First-principles data

Calculations on NiCuIn [No. 156] with RPBE yield an average DOS within approximately ±0.2 eV of the Fermi level of 0.525 states/eV per atom and a Fermi velocity averaged over the Fermi surface of 5.633 10⁵ m/s. With DFT (PBEsol), we obtain for Sn2HfTiO6 [Amm2] a volume of 13.3 A^3/atom. With PET-OMAD-S+D3(BJ) (machine-learned potential), we obtain for ordered InAs₀.₅Sb₀.₅ [No. 115] a GH of 22.26 GPa, a VRH Young's modulus of 58.51 GPa, an elastic constant C11 of 88.42 GPa, an elastic constant C12 of 27.17 GPa, an elastic constant C13 of 42.57 GPa and an elastic constant C33 of 70.34 GPa. With Stillinger-Weber (force field), we obtain for CdS [No. 186] (relaxed from P63mc) a volume of 24.8 A^3/atom. In the lab, CdS (F-43m) shows a volume of 24.81 Å³/atom (diffraction). With GW (G0W0 from PBE), we obtain for rock-salt SrSe a calculated band gap Eg of 3.63 eV. In experiments on SrSe (Fm-3m), the band gap is 3.81 eV (NaCl type, single crystal, 2 K, indirect, X conduction band to Gamma valence band). With DFT (PBE), we obtain for TaSiC2 [P3m1] (+0.5% biaxial strain in the (10-10) plane) a volume of 12.5 A^3/atom. With DFT (PBE), we obtain for Cr3Fe3Sn2 [P-6m2] (-2% uniaxial strain along [0001]) a mean lateral strain ε_lat of 0.604 %. Calculations on ScTlS2 [P63/mmc] (-2% biaxial strain in the (10-10) plane) with r2SCAN meta-GGA yield a calculated minimum vertical band gap of 1.734 eV. With MS2, we obtain for La2TiFeO6 [R-3] (-1% biaxial strain in the (0001) plane) a largest on-site spin moment of 0.000 Bohr magnetons. With r2SCAN+rVV10, we obtain for ordered HfSe₁.₅Te₀.₅ [No. 156] an average DOS within approximately ±0.2 eV of the Fermi level of 0.139 states/eV per atom. With LDA+SOC, we obtain for PdPtNi₂Si₄ [No. 6] (+3% uniaxial strain parallel to [010]) an average DOS within approximately ±0.2 eV of the Fermi level of 0.258 states/eV per atom. With MACE-MPA-0 (machine-learned potential), we obtain for HfSnSi2O8 [I-4m2] (+3% biaxial strain in the (110) plane) a volume of 11.3 A^3/atom. With SevenNet-0 (machine-learned potential), we obtain for Ba2OTe [R-3m] an E_f of -2.03 eV per atom. With rigid-ion Morse (force field), we obtain for rutile SnO2 [P42/mnm] (-1.5% uniaxial strain along [001]) a softest optical mode frequency at q = 0 (negative if unstable) of 170.2 cm-1. With PET-OMat-S+D3(BJ) (machine-learned potential), we obtain for ScAgI₄ [No. 10] a softest optical mode frequency at q = 0 (negative if unstable) of 34.26 cm-1. With SevenNet-0 (machine-learned potential), we obtain for CrTaC₂ [No. 166] an E_f of -0.22 eV per atom.